With PET-OMAD-S (machine-learned potential), we obtain for In₃P₂Sb in P3m1 a C44 of 22.77 GPa, a Poisson's ratio ν_H in the Hill approximation of 0.303, a Vickers hardness H_V from an empirical formula of 3.662 GPa, a polycrystalline longitudinal sound velocity of 4.074 km s⁻¹, a v_t (polycrystal) of 2.164 km s⁻¹ and a Debye temperature (elastic) of 236.4 K. Calculations on ordered Mg₀.₂₅Cd₀.₇₅S₀.₅Te₀.₅ in R3m with PET-OMAD-S (machine-learned potential) yield a C44 of 12.35 GPa, a Poisson's ratio ν_H in the Hill approximation of 0.360, a polycrystalline longitudinal sound velocity of 3.670 km s⁻¹, a v_t (polycrystal) of 1.718 km s⁻¹ and a Debye temperature (elastic) of 187.8 K. Calculations on ordered YSc₀.₅In₀.₅N₂ in R3̄m with SevenNet-l3i5 (machine-learned potential) yield a C44 of 88.45 GPa, a Poisson's ratio ν_H in the Hill approximation of 0.269, a polycrystalline longitudinal sound velocity of 7.063 km s⁻¹, a v_t (polycrystal) of 3.972 km s⁻¹ and a Debye temperature (elastic) of 552.5 K. Calculations on ZrFe₆Si₆ in P6/mmm with MACE-MPA-0 (machine-learned potential) (remark: not the ground state) yield a C44 of 86.87 GPa, a Γ-point frequency of the computational cell's topmost phonon branch of 411.8 cm⁻¹, a Poisson's ratio ν_H in the Hill approximation of 0.247, a polycrystalline longitudinal sound velocity of 6.933 km s⁻¹, a v_t (polycrystal) of 4.020 km s⁻¹ and a Debye temperature (elastic) of 576.4 K. Calculations on MgAl₇ in R3̄m with MEAM (force field) yield a C44 of 28.78 GPa. Calculations on Fe₅Co₄Pt in P4/mmm with EAM (force field) (remark: doubtful: it relaxed to a cell whose proportions differ from the given one's by over 8%) yield a C44 of 128.0 GPa and a Poisson's ratio ν_H in the Hill approximation of 0.339. With MACE-MPA-0 (machine-learned potential), we obtain for WMoB4 in R3m a C44 of 183.5 GPa and a Poisson's ratio ν_H in the Hill approximation of 0.252. With PET-OMAD-S (machine-learned potential), we obtain for TaNbC in P3m1 a C44 of 67.66 GPa. Calculations on BiSbSeTe2 in R3m with PET-MAD-S 1.6+D3(BJ) (machine-learned potential) yield a C44 of 20.23 GPa and a Poisson's ratio ν_H in the Hill approximation of 0.273. With PET-OMAD-S (machine-learned potential), we obtain for HfNbAlC in P3̄m1 a C44 of 109.2 GPa and a Poisson's ratio ν_H in the Hill approximation of 0.226. Calculations on barium zirconium oxide in I4/mcm with GGA-PBEsol yield a C44 of 53.67 GPa, a Poisson's ratio ν_H in the Hill approximation of 0.286, a polycrystalline longitudinal sound velocity of 6.442 km s⁻¹, a v_t (polycrystal) of 3.527 km s⁻¹ and a Debye temperature (elastic) of 479.2 K. Experimentally, BaZrO3 (Pm-3m) has a Poisson's ratio of 0.237 (polycrystal, 96% dense, 298 K) and a Debye temperature of 544 K (from elastic constants, ultrasonic pulse echo). Calculations on Na₄BaS₂I₂ in P4/mmm with PET-OMat-S (machine-learned potential) yield a C44 of 5.92 GPa and a Poisson's ratio ν_H in the Hill approximation of 0.302. With GGA-PBE, we obtain for CsRbPtCl₃Br₃ in R3m a C44 of 4.47 GPa, a Γ-point frequency of the computational cell's topmost phonon branch of 302.2 cm⁻¹ and a mixing enthalpy with respect to R3m Rb₂PtCl₃Br₃ and R3m Cs₂PtCl₃Br₃ of 1.940 meV per atom. Calculations on FeCo2Ni4 in R-3m with EAM (force field) yield a C44 of 58.39 GPa. With MACE-MPA-0 (machine-learned potential), we obtain for InGa₂Bi₃ in P3m1 a C44 of 10.84 GPa. Calculations on TiCoCuAl in P4mm with SevenNet-0 (machine-learned potential) yield a C44 of 71.05 GPa and a Poisson's ratio ν_H in the Hill approximation of 0.379. With CHGNet 0.3.0 (machine-learned potential), we obtain for molybdic anhydride in P4/nmm a C44 of 24.62 GPa, a Γ-point frequency of the computational cell's topmost phonon branch of 902.6 cm⁻¹, a Poisson's ratio ν_H in the Hill approximation of 0.283, a polycrystalline longitudinal sound velocity of 6.330 km s⁻¹, a v_t (polycrystal) of 3.480 km s⁻¹ and a Debye temperature (elastic) of 468.5 K. Experiment gives MoO3 (Pnma) a Debye temperature of 340 K (calorimetric, specific heat). With GGA-PBEsol, we obtain for sodium metaniobate in R3c a C44 of 42.61 GPa, a Poisson's ratio ν_H in the Hill approximation of 0.300, a polycrystalline longitudinal sound velocity of 6.443 km s⁻¹, a v_t (polycrystal) of 3.446 km s⁻¹ and a Debye temperature (elastic) of 501.7 K. Calculations on ordered AlP₀.₂As₀.₈ in R3m with PET-MAD-S 1.6 (machine-learned potential) yield a C44 of 35.81 GPa. With PET-OMAD-S (machine-learned potential), we obtain for ordered Ga₀.₅Al₀.₅Sb₀.₇₅P₀.₂₅ in P3m1 a C44 of 24.24 GPa and a Γ-point frequency of the computational cell's topmost phonon branch of 344.2 cm⁻¹. Calculations on Ge4Te3Se in R3m with MACE-MPA-0 (machine-learned potential) yield a C44 of 15.97 GPa, a Γ-point frequency of the computational cell's topmost phonon branch of 166.8 cm⁻¹, a mixing enthalpy with respect to R3m GeTe and R3m GeSe of 7.528 meV per atom, a Poisson's ratio ν_H in the Hill approximation of 0.294, a polycrystalline longitudinal sound velocity of 2.968 km s⁻¹ and a v_t (polycrystal) of 1.605 km s⁻¹. With SevenNet-l3i5 (machine-learned potential), we obtain for ordered Na₀.₅Li₀.₅TaO₃ in R3 a C44 of 58.29 GPa, a Poisson's ratio ν_H in the Hill approximation of 0.241, a polycrystalline longitudinal sound velocity of 5.250 km s⁻¹, a v_t (polycrystal) of 3.068 km s⁻¹ and a Debye temperature (elastic) of 446.2 K. Calculations on BiSbRuFeO₆ in R3 with MACE-MPA-0 (machine-learned potential) yield a C44 of 35.48 GPa, a Γ-point frequency of the computational cell's topmost phonon branch of 559.0 cm⁻¹ and a mixing enthalpy with respect to R3 Bi₂RuFeO₆ and R3 Sb₂RuFeO₆ of -3.980 meV per atom. Calculations on Lu₃Sc₂N₅ in R3̄m with PET-MAD-S 1.6 (machine-learned potential) yield a C44 of 158.5 GPa.